Calculated properties

HSE06 run on vanadium(III) sulfide in #167 finished: calculated band gap = 0.00 eV
BEEF-vdW run on Ca8Zn6AlCd in Cmmm finished: calculated band gap = 0.00 eV
r2SCAN run on PtSbS in P213 finished: calculated band gap = 0.00 eV [measured: band gap 0 eV (a metal, no gap)]
GW (G₀W₀@r2SCAN) run on GeC2N2Se2 in #2 finished: calculated band gap = 3.33 eV
v2-sregTM run on La2BiO2 in I4/mmm finished: calculated band gap = 0.00 eV
HSE06 run on Cd3ZnTe2Se2 in #1 finished: calculated band gap = 1.66 eV
evGW0@r2SCAN run on BeCdGeO4 in #82 finished: calculated band gap = 4.99 eV
BEEF-vdW run on KHBr2 in #140, shear strain of +1.5% between the [001] and [100] directions finished: calculated band gap = 4.54 eV
r2SCAN run on Cs2PdHg2Cl8 in #12 finished: calculated band gap = 2.10 eV
PBEsol run on La8Pd2Ag in #12 finished: calculated band gap = 0.00 eV
PBEsol run on barium cuprate in #65, [010] axis strained uniaxially by -0.8% finished: calculated band gap = 0.00 eV
PBEsol+DMFT run on CsRbRhCl4Br2 in #119 finished: calculated band gap = 0.00 eV
OFR2 run on Ba2CaTaSe6 in #12 finished: calculated band gap = 0.00 eV
PBEsol run on GeSnO4 in C2, at 2.5 GPa finished: calculated band gap = 1.38 eV
HSE06 run on Nb2Se3 in #11, shear strain of +1.5% between the [001] and [010] directions finished: calculated band gap = 0.00 eV [measured: unstrained Nb2Se3 (P21/m): band gap 0 eV (a metal, no gap)]
mBEEF run on Cu2Se3 in #63, biaxially strained by +1.6% in the (010) plane finished: calculated band gap = 0.00 eV
EV93 run on BaAgN in #15, [010] axis strained uniaxially by +2.4% finished: calculated band gap = 0.70 eV
HSE06 run on Sr2AlNbO6 in Fm-3m, +3% biaxial strain in the (001) plane finished: calculated band gap = 4.42 eV
AM05 run on La2YBiTe2 in Imm2, +2.4% uniaxial strain along [001] finished: calculated band gap = 0.00 eV
HSE06+D3 run on CdI2-type nickel dioxide, uniaxially strained by +1.6% along [1-100], zero transverse strain (remark: doubtful: the k-points may have missed a band edge, or a crossing of bands) finished: calculated band gap = 2.54 eV
LDA run on Xe in Fm-3m finished: calculated band gap = 5.81 eV [measured: Xe (solid): band gap 9.3 eV (at normal density)]
HSE06 run on Rb2LiRhF6 in Fm-3m finished: calculated band gap = 4.44 eV
HSEsol run on Ga3AlSe2S2 in #156, [1-100] axis strained uniaxially by -1.2% finished: calculated band gap = 2.04 eV
rev-vdW-DF2 run on BeSe in P-3m1 finished: calculated band gap = 2.90 eV [measured: BeSe (F-43m): band gap 4.0 eV]